Simulation summary

[B3LYP] alunite (KAl₃(SO₄)₂(OH)₆): theoretical direct band gap = 8.29 eV
[PBEsol-1/2] pyrophanite (MnTiO₃) (space group R3̄), on the r2SCAN+U structure: theoretical direct band gap = 2.59 eV
[CAM-B3LYP] PbVO3Cl (space group Pnma), on the r2SCAN+rVV10 structure: theoretical direct band gap = 6.24 eV; vs measured: band gap 2.25 eV (powder, diffuse reflectance)
[HSE06+D3] ferroelectric LiTaO₃ (space group R3c): theoretical direct band gap = 5.56 eV; vs measured: smallest direct gap 4.9 eV (298 K)
[B3LYP] scheelite LiGdF₄: theoretical direct band gap = 9.62 eV
[HSE06+D3] Sr₄V₂O₄(Se₂O₅)(SeO₃)₄ (space group Fdd2): theoretical direct band gap = 4.20 eV; vs measured: band gap 2.66 eV (powder, UV-vis diffuse reflectance)
[PBE0] livingstonite HgSb₄S₈: theoretical direct band gap = 3.20 eV
[RPBE] Tl₂Hg₃S₄ (space group C2/c) (remark: it relaxed far from the starting structure): theoretical direct band gap = 2.21 eV
[r²SCAN0] CaFeSi2O6 (space group C2/c): theoretical direct band gap = 4.81 eV
[CAM-B3LYP] A-type Pr2O3 (space group P-3m1), on the r2SCAN structure (remark: 4f levels left out): theoretical direct band gap = 8.75 eV
[hybrid DFT (HSE06)] AgTe (space group Pnma), on the r2SCAN+rVV10 structure: theoretical direct band gap = 0.86 eV; vs measured: band gap 0.73 eV (orthorhombic)
[PBE0] distorted inverse spinel LiCuVO₄: theoretical direct band gap = 4.40 eV; vs measured: optical gap 2.15 eV (single crystal, along b, ellipsometry on cooling)
[r²SCAN0] CaWO4 (space group I41/a): theoretical direct band gap = 6.95 eV
[HSE06 with spin-orbit coupling] CoP3 (space group Im-3), on the r2SCAN structure: theoretical direct band gap = 0.58 eV
[HSE06+D3] half-Heusler LiZnN: theoretical direct band gap = 2.15 eV; vs measured: band gap 1.98 eV (photoacoustic spectroscopy)
[hybrid DFT (HSE06)] AgBiP₂Se₆ (space group R3̄), on the r2SCAN+rVV10 structure: theoretical direct band gap = 2.06 eV; vs measured: smallest direct gap 1.67 eV (at 20 K, by thermoreflectance, on a thin flake)
[RPBE] Zn₃P₂S₈ (space group P4̄n2): theoretical direct band gap = 2.30 eV; vs measured: band gap 3.12 eV (optical)
[HISS] perovskite CsCaCl₃, on the r2SCAN+rVV10 structure: theoretical direct band gap = 7.73 eV
[LC-ωPBE] cubic CsSnCl₃, on the r2SCAN+rVV10 structure: theoretical direct band gap = 5.16 eV; vs measured: band gap 2.83 eV (cubic perovskite, powder, 300 K, UV-visible diffuse reflectance)
[DFT (r2SCAN)] orthorhombic GeS₂ (space group Fdd2): theoretical direct band gap = 2.83 eV
[QSGW] HgCl₂ (space group Pnma), on the r2SCAN+rVV10 structure: theoretical direct band gap = 6.08 eV; vs measured: band gap 4.4 eV
[HSEsol] CsYZnSe₃ (space group Cmcm): theoretical direct band gap = 3.05 eV; vs measured: band gap 2.41 eV (orthorhombic, single crystal, (010) face)
[HISS] Ag₅IO₆ (space group R3̄c), on the r2SCAN structure: theoretical direct band gap = 1.93 eV; vs measured: band gap 1.4 eV (optical)
[r²SCANh] In₆S₇ (space group P2₁/m): theoretical direct band gap = 0.92 eV; vs measured: band gap 0.75 eV (intrinsic dark conductivity)
[HSEsol] zinc blende AlAs (space group F4̄3m): theoretical direct band gap = 2.90 eV; vs measured: smallest direct gap 3.03 eV (zinc blende, 300 K)
[PBE0] Th₂Se₅ (space group Pbcn): theoretical direct band gap = 2.15 eV
[LC-ωPBE] lorándite TlAsS₂, on the r2SCAN+rVV10 structure: theoretical direct band gap = 6.75 eV; vs measured: band gap 1.8 eV (lorandite)
[r²SCANh] marcasite-type RuSb₂ (space group Pnnm), on the r2SCAN structure: theoretical direct band gap = 1.00 eV; vs measured: smallest direct gap 0.79 eV (orthorhombic marcasite-type, single crystal, along c, infrared reflectivity)
[HSE06, corrected for spin-orbit coupling] omeiite (OsAs₂) (space group Pnnm): theoretical direct band gap = 1.53 eV
[OFR2] Cd4As2I3 (space group Pa-3): theoretical direct band gap = 1.60 eV
[DD-r²SCANH with spin-orbit coupling] K₂CuIn₃Se₆ (space group C2/c), on the r2SCAN+rVV10 structure: theoretical direct band gap = 2.18 eV
[HSE06 with spin-orbit coupling] ZrSeS (space group P3m1), on the r2SCAN+rVV10 structure: theoretical direct band gap = 1.91 eV